{"formula": "MnCo2Al", "sg": "P4/mmm, #123", "xc": "MACE-MPA-0 (machine-learned potential)", "volume [Å3/atom]": 11.7}
{"formula": "Fe2Co4Si3Ge", "sg": "Pmm2, #25", "case": "-1% uniaxial strain along [001]", "xc": "PET-OMat-S (machine-learned potential)", "volume [Å3/atom]": 12.0}
{"formula": "CuNb2Sb3", "sg": "P-4m2", "xc": "r2SCAN", "volume [Å3/atom]": 19.8}
{"formula": "Ba2TiSnS6", "sg": "P4mm, #99", "case": "-2.4% biaxial strain in the (001) plane", "xc": "SevenNet-0 (machine-learned potential)", "volume [Å3/atom]": 26.5}
{"formula": "LaPtGaO6", "sg": "P312, #149", "xc": "optB88-vdW", "volume [Å3/atom]": 13.7}
{"formula": "Ba2SrSn2O7", "sg": "I4/mmm", "case": "at 10 GPa", "xc": "rigid-ion Morse (force field)", "volume [Å3/atom]": 14.1}
{"formula": "SrCaCd4Al4N8", "sg": "P1, #1", "xc": "PBEsol", "volume [Å3/atom]": 13.4}
{"formula": "NdS3", "sg": "Cmcm, #63", "case": "at 2 GPa", "xc": "rev-vdW-DF2", "volume [Å3/atom]": 19.7}
{"formula": "Ta2Co5NiAl4", "sg": "I4/mmm, #139", "xc": "PET-OMat-S (machine-learned potential)", "volume [Å3/atom]": 12.5}
{"formula": "SnPb2Si13", "sg": "P-42m, #111", "case": "+2.4% biaxial strain in the (001) plane", "xc": "r2SCAN", "volume [Å3/atom]": 23.6}
{"formula": "Li4UO5", "sg": "I4/m, #87", "case": "+2.25% biaxial strain in the (001) plane", "xc": "PBEsol", "volume [Å3/atom]": 10.2}
{"formula": "C3H3N7O3", "sg": "P-1, #2", "case": "-1.6% biaxial strain in the (100) plane", "xc": "HSE06+D3", "volume [Å3/atom]": 10.7, "observed": "unstrained C3H3N7O3 (P-1): volume 10.86 Å³/atom (150 K, diffraction)"}
{"formula": "CoFe4Ni3", "sg": "C2, #5", "xc": "PBEsol", "volume [Å3/atom]": 10.8}
{"formula": "Cd4SSe2Te", "sg": "P2/m, #10", "xc": "PET-OMAD-S (machine-learned potential)", "volume [Å3/atom]": 22.9}
{"formula": "LaC2", "sg": "Fm-3m, #225", "xc": "r2SCAN", "volume [Å3/atom]": 17.9, "observed": "LaC2 (I4/mmm): volume 16.95 Å³/atom (diffraction)"}
{"formula": "Pt2GeSn", "sg": "Fdd2, #43", "xc": "PBEsol", "volume [Å3/atom]": 18.4}